Computed values

[the RPA on the volume (on PBEsol's orbitals)] orthorhombic perovskite NaMgF3: RPA atomic volume = 11.24 Å^3/atom; vs observed: volume = 11.18 Å³/atom (150 K, diffraction)
[the RPA on the volume (on PBEsol's orbitals)] KLi2F3 (space group Immm, no. 71): RPA atomic volume = 11.49 Å^3/atom
[the RPA on the volume (on PBEsol's orbitals)] KZn4SbO7 (space group P63mc, no. 186): RPA atomic volume = 12.60 Å^3/atom; vs observed: volume = 12.50 Å³/atom (293 K, diffraction)
[the RPA on the volume (on PBE's orbitals)] TlAtF6 (space group R-3, no. 148): RPA atomic volume = 17.40 Å^3/atom
[the RPA on the volume (on PBEsol's orbitals)] Fr2PdBr2Cl2 (space group Cmce): RPA atomic volume = 36.19 Å^3/atom
[the RPA on the volume (on PBEsol's orbitals)] Be3NbN3 (space group P-6m2, no. 187): RPA atomic volume = 7.93 Å^3/atom
[the RPA on the volume (on PBEsol's orbitals)] NaCuV2O6 (space group C2/c, no. 15): RPA atomic volume = 12.99 Å^3/atom
[the RPA on the volume (on PBEsol's orbitals)] Li3SbO4 (space group C2/c, no. 15): RPA atomic volume = 9.55 Å^3/atom; vs observed: Li3SbO4 (P2/c): volume = 9.49 Å³/atom (293 K, diffraction)